| Formula | Space group | measured | Theory | Calculated energy gap [eV] |
|---|---|---|---|---|
| rhombohedral yttrium bismuth telluride Y3BiTe3 | R3m | - | PBE | 0.25 |
| orthorhombic K2AgBi intermetallic | Cmcm | - | HSEsol | 1.29 |
| orthorhombic thallium sulfide TlS | Cmce | TlS (I4/mcm): band gap = 0.9 eV | HSE06 | 0.95 |
| CsLaAc4Bi4S2 | P-3m1 | - | HSE06 | 0.20 |
| tetragonal YOI | P4/nmm | - | DD-r2SCANH with spin-orbit coupling | 4.99 |
| Heusler LiPd2Si | - | - | PBE | 0.00 |
| Rb4LiTlO4 | I222 | - | HSE06 | 3.01 |
| cubic tungsten boride WB | Fm-3m | WB (Cmcm): band gap = 0 eV (a metal, no gap) | r2SCAN | 0.00 |
| tetragonal rubidium sodium indium telluride RbNaIn2Te4 | P4/nbm | - | HSE06 | 1.52 |
| cubic lithium nickel carbide LiNi3C | Pm-3m | - | PBE | 0.00 |
| orthorhombic copper manganese vanadium oxide CuMnVO4 | Cmcm | - | PBE | 1.09 |
| trigonal BaSr2Al2HfO8 | P-3 | - | HSE06 | 5.42 |